Formula & Space group & System & Method & Volume [Å³/atom] & experiment \\
\hline
TaNbO5 & No. 10 & - & PBEsol & 12.2 & - \\
CrN (chromium nitride) & No. 139 & - & rVV10 & 9.1 & CrN (Fm-3m): volume 8.92 Å³/atom (diffraction) \\
SnSSe & No. 186 & - & PBE+D3(BJ) & 22.8 & - \\
WO3 & Pm-3m & -1% biaxial strain in the (001) plane & PBE & 13.8 & unstrained WO3 (P21/c): volume 13.24 Å³/atom (diffraction) \\
HfVSe4 & No. 123 & - & PBE+rVV10L & 21.7 & - \\
CoNiCu & No. 107 & under uniaxial strain of +0.5% in the [110] direction & PBEsol & 10.7 & - \\
NbSTe & P-6m2 & - & PBE+D3(BJ) & 21.4 & - \\
α-germanium & - & - & vdW-DF & 26.0 & volume 22.64 Å³/atom (298 K, diffraction) \\
Ca2ZnN2 & No. 139 & - & PBEsol & 15.7 & volume 16.26 Å³/atom (diffraction) \\
Sb2O2BrI & P4mm & - & MACE-MPA-0+D3(BJ) (machine-learned potential) & 21.5 & - \\
Ba2SrZr3O9 & No. 65 & - & MACE-MPA-0+D3(BJ) (machine-learned potential) & 15.0 & - \\
ordered GaTe0.5S0.5 & No. 123 & under 1 GPa pressure & PET-OMat-S (machine-learned potential) & 22.1 & - \\
Cr2Te3 (chromium(III) telluride) & No. 163 & ε_biax = +2% in the (0001) plane & PBEsol & 24.2 & unstrained Cr2Te3 (P-31c): volume 24.27 Å³/atom (diffraction) \\
α-rhodium(III) oxide & - & - & SevenNet-0+D3(BJ) (machine-learned potential) & 10.8 & - \\
wurtzite zinc selenide & - & - & PBE+D3(BJ) & 22.6 & volume 22.39 Å³/atom (diffraction) \\
orthorhombic chromium monoboride & - & ε_biax = -1.6% in the (001) plane & PBEsol & 7.9 & unstrained CrB (Cmcm): volume 8.55 Å³/atom (diffraction) \\